| crystal | space group | case | functional | remark | result | experiment |
|---|---|---|---|---|---|---|
| V$_{5}$B$_{2}$P | I4/mcm | - | PBE | - | bulk modulus 240 GPa | - |
| ScBC | P-6m2 | - | r2SCAN | - | net magnetic moment 0.0 μB per atom | - |
| Pt$_{2}$CuCd intermetallic | P4/mmm | - | r2SCAN | - | centre of the filled Cu d states -2.25 eV | - |
| Mn3Ni4Al | P4/mmm | - | r2SCAN | the magnetic order is undecided | largest atomic moment 3.77 μB; magnetisation 0.00 T; size of the spin polarisation at Fermi level 0.0 %; lead of parallel spins over the best other order -4 meV per magnetic atom | - |
| Ba2ZnP2 | Ibam | - | r2SCAN | - | density 4.65 g/cm³; energy above competing phases -53 meV/atom; cohesive energy 3.57 eV/atom | - |
| BaMn2Si2 | I4/mmm | - | r2SCAN+rVV10 | - | formation energy -0.4 eV per atom | - |
| thallium yttrium cadmium telluride TlYCdTe$_{3}$ | R3m | - | r2SCAN+rVV10 | - | formation energy -1.0 eV per atom | - |
| Sm$_{4}$Fe$_{3}$GeO$_{12}$ | P1 | - | HSE06 | - | density 6.32 g/cm³; energy above competing phases 57 meV/atom | - |
| Sr$_{2}$La$_{2}$Cr$_{3}$MoO$_{12}$ | C2/m | - | r2SCAN | - | largest atomic moment 2.30 μB; magnetisation 0.10 T; lead of parallel spins over the best other order -70 meV per magnetic atom | - |
| Cd$_{2}$P$_{2}$Se$_{6}$ | R-3 | start: r²SCAN | G₀W₀@r2SCAN | - | least direct gap by G0W0 from r2SCAN 2.67 eV; excess of the least direct gap over the band gap by G0W0 from r2SCAN 0.28 eV | - |
| BaMn2N2 | I4/mmm | transition: Néel | PBE+U linear response, Monte Carlo | - | Néel temperature by linear response 899 K | - |
| AcCdTl | P63mc | - | PBE | - | formation energy -0.4 eV per atom | - |
| VCr2C2 | Cmcm | - | PBE | - | volume 9 Å³ per atom | volume = 9.27 Å³/atom (diffraction) |
| calcium gadolinium niobium nitride Ca$_{3}$Gd$_{2}$Nb$_{5}$N$_{10}$ | R-3m | - | r2SCAN | the magnetic order is undecided | net magnetic moment 0.7 μB per atom | - |
| beryllium tin fluoride BeSnF$_{6}$ | Fm-3m | - | r2SCAN+rVV10 | - | volume 13 Å³ per atom | - |
| Ag$_{4}$P$_{2}$O$_{7}$ | C2 | - | r2SCAN | - | density 5.56 g/cm³; cohesive energy 4.30 eV/atom | Ag4P2O7 (phase not stated): density = 5.31 g/cm³ (293 K) |